Computed values

Task: estimate the GW (G0W0 from r²SCAN) result for tetragonal SrCuSF [P4/nmm].
Answer: theoretical minimum vertical band gap 2.768 eV
When it is measured, the band gap is 3.1 eV.

Q: What does HSE12s give for CrB-type scandium monosilicide (+1% (100) biaxial strain)?
A: The near-Fermi-level density of states (DOS, window half-width ≈ 0.2 eV) is 0.409 states/eV per atom and the mean Fermi speed is 5.769 10⁵ m/s.

Task: estimate the HSE06 result for In4TeS3 [C2/m] (Cm order with 0% unlike pairs) (remark: doubtful: it includes the strain energy of another functional's geometry).
Answer: energy difference ΔE with respect to the Pm ordered configuration 16.75 meV atom⁻¹

Q: What does HSE06+D3 give for As2TeSeBr2 [Pm]?
A: The mean distance d_avg of the 3 nearest atoms from the Te site is 2.723 Å.